Calculated properties

Compound; Symmetry; Case; Functional; Remark; Result; measured
WMoS2Te2; P3m1; -2% biaxial strain in the (0001) plane; PBE+D3(BJ); -; "E_strained − E_unstrained 12.26 meV per atom; mean biaxial stress (tension positive) -4.871 GPa"; -
CaZrO3; No. 99; -; PBE; -; average volume per atom 14.5 Å3/atom; CaZrO3 (Pm-3m): volume 12.99 Å³/atom (diffraction)
TaNiGeSi; Pmn21; on the lattice of HfNiGeSi; PBEsol; -; computed VBM–CBM gap 0.00 eV; -
Pb2SnTe4; No. 40; -; PBE; doubtful; direction-averaged hole mass mh (harmonic mean) 0.595 m_e; -
Ta2NbSi6; No. 21; (001) biaxial strain, ε = -1.5%; WC; doubtful: it includes the strain energy of another functional's geometry; E_strained − E_unstrained 0.690 meV per atom; -
rock-salt NdS; -; under uniaxial strain of -2.4% in the [001] direction; CHGNet 0.3.0 (machine-learned potential); without LO-TO splitting; maximum zone-center phonon frequency (no LO-TO splitting) 198 cm⁻¹; -
ordered Sn0.5Ge0.5Se2; No. 82; (001) biaxial strain, ε = +1.5%; PET-OMat-S+D3(BJ) (machine-learned potential); doubtful: it relaxed to a cell whose proportions differ from the given one's by over 8%; average volume per atom 28.2 Å3/atom; -
TaNb2N3; I4/mmm; -; PBEsol; -; average volume per atom 10.5 Å3/atom; -